Simulation summary

Crystal & Space group & Functional & Average volume per atom [Å^3/atom] & measured \\
\hline
MnO2 & I4/m & r2SCAN+rVV10 & 11.0 & volume = 11.43 Å³/atom (diffraction) \\